DFT results

Within r2SCAN, MnVAsSb in P3m1 is found to have an average DOS within approximately ±0.2 eV of the Fermi level of 0.551 states/eV per atom, a mean carrier speed at the Fermi energy of 3.149 10⁵ m/s, a spin polarization around the Fermi energy of 20.50 % and a maximum spin magnetic moment on a single atom of 3.182 μ_B.
Within PBEsol, Sr$_3$MgFe$_2$O$_6$ in P4/mmm is found to have an enthalpy of formation of -2.18 eV per atom.
YSiGeNbS$_8$ in I$\bar{4}$m2 (-2% biaxial strain parallel to (001)) was studied in LDA, where its unit-cell parameter a equals 8.088 Å, its cell length c equals 7.486 Å, its crystal density equals 3.655 g/cm3, its average nearest-neighbour interatomic distance equals 2.226 Å, its shortest bond length from Nb to its first coordination sphere equals 2.496 Å and its longest Nb–X distance (X = first-shell neighbor) equals 2.606 Å.
GaAl$_6$As$_6$Bi in R3m was studied in MACE-MPA-0 (machine-learned potential), where its lowest zone-center optical phonon frequency (negative if imaginary) equals 30.15 cm^-1.
Within PBE, Co$_7$GeSi in P3m1 is found to have a unit-cell parameter a of 3.972 Å, a cell length c of 7.343 Å, a crystal density of 8.493 g/cm3 and an average nearest-neighbour interatomic distance of 2.370 Å.
Within PBE, Ba$_2$LaNbO$_6$ in C2/m (-1% biaxial strain parallel to (100)) is found to have a computed band gap of 3.17 eV.
Within PBE, gamma-cobalt orthosilicate (pressure: 4 GPa) is found to have a unit-cell parameter a of 8.105 Å, a crystal density of 5.238 g/cm3, an average nearest-neighbour interatomic distance of 1.778 Å, a shortest bond length from Si to its first coordination sphere of 1.655 Å, a longest Si–X distance (X = first-shell neighbor) of 1.655 Å and a volumetric strain of -1.899 %. As measured, Co2SiO4 (spinel, Fd-3m) at ambient pressure has a density of 5.17 g/cm³. As measured, Co2SiO4 (γ (spinel), Fd-3m) at ambient pressure has a = 8.14 Å (single crystal, X-ray diffraction).
Within r2SCAN, Al$_4$P$_2$AsSb in Pmm2 (+2% strain applied along the [010] axis) is found to have a computed band gap of 0.87 eV.
BiTe in R-3m (+0.5% biaxial strain in the (0001) plane) was studied in PBE, where its unit-cell parameter a equals 4.862 Å, its cell length c equals 9.911 Å, its crystal density equals 8.264 g/cm3, its average nearest-neighbour interatomic distance equals 3.257 Å, its shortest bond length from Bi to its first coordination sphere equals 3.257 Å and its longest Bi–X distance (X = first-shell neighbor) equals 3.257 Å. Experiment gives unstrained BiTe (tsumoite, P-3m1) a density of 8.23 g/cm³ (calculated from X-ray cell).
GeBi$_2$In$_2$Te$_7$ in P$\bar{3}$m1 was studied in LAK (remark: doubtful: it includes the strain energy of another functional's geometry), where its enthalpy of formation equals -0.16 eV per atom.
CdHgIn$_2$Al$_2$O$_8$ in Pm (-2.4% biaxial strain parallel to (001)) was studied in PBE, where its volume per atom equals 12.4 Å3/atom.
Within PET-OMAD-S (machine-learned potential), alpha-zirconium monosilicide in Pnma (+0.75% biaxial strain parallel to (010)) is found to have an energy difference ΔE with respect to the unstrained lattice of 1.521 meV per atom and a mean in-plane stress (negative in compression) of 1.828 GPa.
anti-CdCl2-type cesium oxide (+1.2% biaxial strain parallel to (0001)) was studied in PBEsol, where its ε(0) equals 12.4.
LiNbO3-type lithium tantalate (+1% strain applied along the [11$\bar{2}$0] axis) was studied in PBEsol, where its volume per atom equals 10.6 Å3/atom. In the lab, unstrained LiTaO3 (R3c) shows a volume of 10.56 Å³/atom (diffraction).
Within PBEsol, Ga$_2$PSb in P$\bar{4}$m2 is found to have a bulk modulus K of 65 GPa.
spinel CuFeCr$_4$S$_8$ was studied in PBE (remark: not the ground state), where its average DOS within approximately ±0.4 eV of the Fermi level equals 0.531 states/eV per atom, its spin polarization around the Fermi energy equals 9.40 % and its maximum spin magnetic moment on a single atom equals 2.967 μ_B. In the lab, it shows an ordered moment of 3.06 μB (powder, for Fe, neutron diffraction).
Within PBE0@PBE, Li2H2OSe in Pm is found to have a computed lowest direct bandgap of 4.430 eV.
Within PBEsol, Fe$_3$Cu$_3$Sb$_2$ in P$\bar{4}$m2 is found to have a net magnetic moment μ of 0.87 Bohr magnetons per atom.
Within SCAN, InBPSb in Pmm2 is found to have an average DOS within approximately ±0.2 eV of the Fermi level of 0.432 states/eV per atom and a mean carrier speed at the Fermi energy of 7.124 10⁵ m/s.
Within LDA, Ga$_4$TeSe$_2$S in P3m1 (P3m1 configuration, 25% heteroatomic pairs) is found to have a computed band gap of 0.36 eV.
Within EAM (force field), Ag$_2$CuAl in P4/mmm is found to have a lowest zone-center optical phonon frequency (negative if imaginary) of 108.2 cm^-1.
niobium phosphide in I4$_1$md was studied in PBEsol, where its lowest zone-center optical phonon frequency (negative if imaginary) equals 185.2 cm^-1.
Within SevenNet-l3i5 (machine-learned potential), PdNi$_3$GeSi$_3$ in Pm (remark: without LO-TO splitting) is found to have a highest phonon wavenumber at q = 0 (without LO–TO splitting) of 366 cm^-1.
MnZnSeTe in P3m1 was studied in WC (remark: not the ground state), where its net magnetic moment μ equals 1.21 Bohr magnetons per atom.